We ran WC on Ge₃P₄ (space group Fd-3m) and found that its volume is 20 Å³ per atom.
We ran BLYP on CoPtSi₄ (space group P4/mmm) (at 3 GPa) and found that its volume is 15 Å³ per atom.
We ran HSE06 hybrid DFT on Sr₂Pt₃Zn (space group R-3m) and found that its volume is 20 Å³ per atom.
When In2Ga2AsP2Sb (space group P2) (at 2 GPa) is calculated with r2SCAN meta-GGA, the volume is 25 Å³ per atom.
We ran HSEsol on Ca₃GaO (space group Pm-3m) and found that its volume is 21 Å³ per atom.
When Ba2CuO4 (space group I4/mmm) is calculated with r2SCAN meta-GGA, the volume is 15 Å³ per atom.
We ran MACE-MPA-0 (machine-learned potential) on K₂CsOBr (space group P4/mmm) and found that its volume is 33 Å³ per atom.
When TaRhPt (space group P63/mmc) is calculated with PET-OMat-S (machine-learned potential), the volume is 16 Å³ per atom.
We ran GGA-PBEsol on PbTi₂O₅ (space group Pmmn) (at 4.5 GPa) and found that its volume is 12 Å³ per atom.
We ran rev-vdW-DF2 on In3GaAl2N6 (space group P3m1) (+2.4% biaxial strain in the (0001) plane) and found that its volume is 14 Å³ per atom.
We ran GGA-PBEsol on PdHgF₆ (space group R-3) and found that its volume is 14 Å³ per atom.
We ran DFT-LDA on Na2GaI3 (space group Immm) and found that its volume is 32 Å³ per atom.
When TaTiMo10 (space group P-1) is calculated with HSE06 hybrid DFT, the volume is 16 Å³ per atom.
We ran WC on CsK2Cu3As2 (space group R-3m) (at 8 GPa) and found that its volume is 21 Å³ per atom.
When HgPb₃Se₃Te (space group R3m) is calculated with GGA-PBEsol, the volume is 31 Å³ per atom.
We ran GGA-PBEsol on rhombohedral LAO (uniaxial strain ε = -1% along [11-20]) and found that its volume is 11 Å³ per atom. In experiments on unstrained LaAlO3 (R-3c), the volume is 10.85 Å³/atom (diffraction).
When Cu4SiGeSe6 (space group Cm) is calculated with GGA-PBEsol, the volume is 21 Å³ per atom.
When Ge₂SiC (space group Pmm2) (+3% equibiaxial strain in (001)) is calculated with PET-MAD-S 1.6 (machine-learned potential) (remark: doubtful: it relaxed to a cell whose proportions differ from the given one's by over 8%), the volume is 16 Å³ per atom.
When Al₇P₆As (space group R3m) is calculated with r2SCAN meta-GGA, the volume is 21 Å³ per atom.
When Mn2Ge (space group I4/mmm) is calculated with r2SCAN meta-GGA (remark: doubtful), the volume is 15 Å³ per atom.
When InGa₄AlP₆ (space group P3m1) is calculated with r2SCAN meta-GGA, the volume is 21 Å³ per atom.
We ran GGA-PBEsol on CsRbNaAlH₆ (space group F-43m) (+1% equibiaxial strain in (001)) and found that its volume is 15 Å³ per atom.
We ran GGA-PBEsol on BaP (space group P-62m) and found that its volume is 32 Å³ per atom.
We ran BLYP on magnesium orthogermanate (space group Cmc2₁) (at 5 GPa) and found that its volume is 10 Å³ per atom. Measurements on Mg2GeO4 (Fd-3m) at ambient pressure find a volume of 10.01 Å³/atom (diffraction).